We ran HSE06 on PtSiGe [P4/mmm] and found that its theoretical Eg is 0.00 eV. When Ga_Pt (site 2 of 5) in Pt5Cu7 [P3m1] (20% Ga doping) is calculated with rMS-RPBEl, the DOS near EF (about ±0.4 eV) is 0.474 states/eV per atom. When neutral Vac_P (site 6 of 6) in GaB2P3 [P3m1] (relative to the pure elements, supercell of 48 atoms) is calculated with LDA (remark: doubtful: it includes the strain energy of another functional's geometry), the ΔEf is 4.63 eV. We ran BEEF-vdW on Mg2Cd4S4TeSe [Cm] and found that its electron band mass is 0.15 m_e. When a neutral Te-on-Cd antisite in BeCdZnTe3 [P3m1] (24-atom cell, from the pure elements) is calculated with vdW-DF3-opt2 (remark: doubtful: it includes the strain energy of another functional's geometry), the ΔEf is 2.25 eV. We ran HSE06 on the ordered In0.5Ga0.5P0.75As0.25(11-20) surface [P3m1] (t_film = 8.0 Å) and found that its electron affinity is 3.49 eV. We ran PBEsol on Sc3NiAl5 [P-62m] and found that its elastic stiffness c33 is 152.0 GPa, its elastic stiffness c44 is 95.31 GPa, its Poisson's ratio (Voigt–Reuss–Hill average) is 0.211, its longitudinal sound velocity vl (polycrystalline) is 7.356 km s⁻¹, its transverse sound velocity vt of the polycrystalline aggregate is 4.452 km s⁻¹ and its Debye temperature (elastic) is 566.5 K. We ran r²SCAN+SOC on Ca4Zn3Sn [R-3m] and found that its DOS near EF (about ±0.2 eV) is 0.631 states/eV per atom. We ran r²SCAN+SOC on Hf_Zr (8-fold site) in Zr5Ge3N [P6_3/mcm] (5% Hf doping) and found that its DOS near EF (about ±0.4 eV) is 0.426 states/eV per atom. When the Cr3C(010) surface [Pnma] (t_film = 9.9 Å) is calculated with r2SCAN, the mean nearest-neighbour distance is 1.996 Å, the z_max − z_min of the slab's atomic positions is 8.649 Å and the separation of the closest pair of atoms is 1.935 Å. When LiAg3Cd2Ge2Se6Te2 [P1] is calculated with PET-OMat-S (machine-learned potential), the bulk modulus K is 38 GPa. When the PdTeSe(010) surface [P2_1/m] (t_film = 5.9 Å) is calculated with HSE06, the DOS near EF (about ±0.2 eV) is 0.332 states/eV per atom. When V3Se4 [C2/m] is calculated with r2SCAN (remark: not the ground state; doubtful: it relaxed to a cell whose proportions differ from the given one's by over 8%), the average volume per atom is 19.7 Å^3/atom. Measurements on it find a volume of 18.24 Å³/atom (diffraction). We ran PBEsol+SOC on SrMnSi [P4/nmm] and found that its DOS near EF (about ±0.2 eV) is 0.692 states/eV per atom, its max. atomic spin moment ms is 2.094 μ_B and its magnitude of the largest atomic orbital magnetic moment is 0.029 μ_B. When a (110) surface slab of TiRu2Ni3Al4 (thickness ≈ 8 Å) is calculated with PBEsol, the work function φ is 4.69 eV. We ran r2SCAN on Ga_Ir in L12 VIr3 (1 out of 24) and found that its DOS near EF (about ±0.4 eV) is 0.632 states/eV per atom. We ran vdW-DF-cx on the Ba2LaRh(100) surface [P4/nmm] (t_film = 10.2 Å) and found that its work function φ is 1.02 eV. When HfVS2Se2 [Pm] is calculated with LDA, the total magnetic moment per atom is 0.17 μ_B/atom. We ran LDA on the BaAgZn2(11-20) surface [R3m] (t_film = 11.2 Å) and found that its DOS near EF (about ±0.2 eV) is 0.679 states/eV per atom. We ran PBEsol+DMFT on Ti2WMoC3 [P1] and found that its maximum long-time d-shell magnetic moment in the paramagnetic phase is 0.062 μ_B and its maximum equal-time d-shell moment is 1.736 μ_B. When the Ta3Mo(010) surface [Immm] (t_film = 6.9 Å) is calculated with PBEsol (remark: doubtful), the DOS near EF (about ±0.2 eV) is 1.181 states/eV per atom. When the (0001) surface of rhombohedral Ni3Se2 [R32] (19.0 Å film) is calculated with v2-sregTM, the DOS near EF (about ±0.2 eV) is 0.630 states/eV per atom. We ran PET-OMat-S (machine-learned potential) on MgSc2B6 [P6/mmm] and found that its heat of formation is -0.60 eV atom⁻¹. We ran r2SCAN on N substituting for O (2-fold site) in LiNbO3 [Pm] (1 in 18) and found that its unit-cell edge length a is 3.900 Å, its b-axis lattice constant is 3.909 Å, its length of lattice vector c is 4.128 Å, its d_avg (doped site to nearest atom) is 1.886 Å and its ΔV/V (per-atom volumes) is 0.512 %.